Computed values

- matlockite-type barium chloride fluoride in P4/nmm, no. 129: vdW-DF2 a-axis length 4.484 Å, unit-cell parameter c 7.423 Å [experiment: a = 4.394 Å (PbFCl type)]
- enargite-type copper thiophosphate: RPBE a-axis length 7.389 Å, lattice parameter b 6.432 Å, unit-cell parameter c 6.155 Å [experiment: a = 7.282, b = 6.339, c = 6.075 Å (diffraction, on the paper's own axes)]
- Ni2TiSn in Fm-3m: r2SCAN+rVV10 a-axis length 6.047 Å [experiment: a = 6.089 Å (AlCu2Mn type, powder)]
- cubic cobalt diselenide in Pa3̄, no. 205: PBE a-axis length 5.851 Å [experiment: a = 5.857 Å (pyrite)]
- Zn2P2S6 in C2/m: r2SCAN+D3 a-axis length 5.937 Å, lattice parameter b 10.282 Å, unit-cell parameter c 6.733 Å, angle β between lattice vectors a and c 106.99 deg [experiment: a = 5.98, b = 10.347, c = 6.806 Å (295 K, powder XRD, on the paper's own axes)]
- D023 ZrAl3 in I4/mmm: r2SCAN+D3 a-axis length 3.979 Å, unit-cell parameter c 17.126 Å [experiment: a = 4.016, c = 17.32 Å (tetragonal)]
- L12 Pd3Sn in Pm-3m: SCAN a-axis length 3.987 Å [experiment: a = 3.976 Å (L1_2)]
- Ca₁₀Ge₁₆B₆O₅₁ in Pba2, no. 32: HSE06 a-axis length 15.129 Å, lattice parameter b 26.404 Å, unit-cell parameter c 4.727 Å